Simulation summary

PBE+D3 run on Ga1 In1 O3 [Cm], -1.5% uniaxial strain along [010] (remark: doubtful) finished: hole effective mass (harmonic mean over directions) = 2.389 m_0
PET-OMat-S (machine-learned potential) run on Au1 Mn2 Ni1 Sb2 [R3m] finished: heat of formation = -0.09 eV/atom
PBEsol run on Ag1 Pb3 [I4/mmm], +1.5% biaxial strain in the (100) plane, other dimensions held finished: DOS within ~0.2 eV of EF = 0.424 states/eV per atom, mean Fermi speed = 9.757 10⁵ m/s, E_strained − E_unstrained = 3.934 meV per atom, average of the two in-plane principal stresses (tension taken as positive) = 1.536 GPa
r2SCAN run on O5 Ta1 V1 [P2_1/m], at 1.5 GPa finished: lattice parameter a = 3.896 Å, b lattice parameter = 3.713 Å, cell length c = 12.38 Å, crystal density = 5.784 g cm⁻³, nearest-neighbor distance averaged over all atoms = 1.797 Å, minimum distance from V to its nearest neighbors = 1.600 Å
PET-OMat-S (machine-learned potential) run on CsFe2SiAs [I4mm], +0.5% biaxial strain in the (001) plane (remark: doubtful: it relaxed to a cell whose proportions differ from the given one's by over 8%) finished: atomic volume = 22.6 Å^3/atom
PBE run on Ga1 Pd2 Rh1 V2 [P-3m1] finished: atomic volume = 14.6 Å^3/atom
PBE run on Ba1 O6 Sr1 Ti2 [Amm2], -1.5% biaxial strain in the (001) plane (remark: doubtful) finished: hole effective mass (harmonic mean over directions) = 1.332 m_0
LDA run on Al1 In4 P2 Sb3 [Imm2], +0.5% biaxial strain in the (001) plane finished: E_strained − E_unstrained = 0.331 meV per atom, average of the two in-plane principal stresses (tension taken as positive) = 0.366 GPa
LDA run on Al1 P4 Y3 [Pm-3m] finished: DOS within ~0.2 eV of EF = 0.203 states/eV per atom
PBEsol run on Co1 Ir1 Ru1 [P3m1] finished: DOS within ~0.4 eV of EF = 1.202 states/eV per atom, largest atomic spin magnetic moment = 1.340 Bohr magnetons
r2SCANh run on Na2 O1 [Pn-3m] finished: calculated minimum direct band gap = 1.717 eV
SCAN run on Ge1 Si1 [P6_3/mmc] (remark: doubtful: it includes the strain energy of another functional's geometry) finished: heat of formation = 0.45 eV/atom
PBE run on Hf1 O8 Zr3 [Amm2], -1.5% biaxial strain in the (001) plane, other dimensions held (remark: doubtful) finished: hole effective mass (harmonic mean over directions) = 1.245 m_0
PBEsol run on Li5 Na1 P2 [P3m1], -1% biaxial strain in the (0001) plane finished: lowest optical-branch frequency at the BZ center (negative for an imaginary mode) = 118.9 cm⁻¹, average ε∞ = 6.920, polarization-averaged long-wavelength refractive index = 2.631
r2SCAN run on ZrSeTe, sheet, +1% uniaxial strain in its plane, at right angles to a shortest lattice vector finished: calculated VBM–CBM gap = 0.00 eV
rVV10 run on orthorhombic PdSe2 [Pbca] finished: θD^el = 185.9 K
PBEsol run on C2 Ta1 Ti1 [P4/mmm] finished: atomic volume = 10.5 Å^3/atom
PBE+D3(BJ) run on Bi2 Se1 Te2 [R-3m], -3% biaxial strain in the (0001) plane finished: lattice strain perpendicular to the (0001) planes = 3.351 %
PBEsol run on C3 Si2 [R3m], -3% biaxial strain in the (11-20) plane, other dimensions held finished: E_strained − E_unstrained = 35.12 meV per atom, average of the two in-plane principal stresses (tension taken as positive) = -20.30 GPa
rVV10 run on fcc Au finished: atomic volume = 18.7 Å^3/atom [measured: volume 16.88 Å³/atom (293 K, diffraction)]
r2SCAN run on Ca1 O6 Sn1 Zr2 [P4/mmm] finished: lowest optical-branch frequency at the BZ center (negative for an imaginary mode) = -186.8 cm⁻¹
GFN1-xTB (tight binding) run on Br4 Cu5 F1 [I4/mmm], at 6 GPa finished: atomic volume = 18.1 Å^3/atom
PBE run on As1 Mn2 Na2 P1 [P4mm] (remark: not the ground state) finished: atomic volume = 17.5 Å^3/atom
PBEsol run on fcc Ni finished: total magnetic moment per atom = 0.62 μB/atom [measured: saturation moment per atom 0.62 μB (fcc)]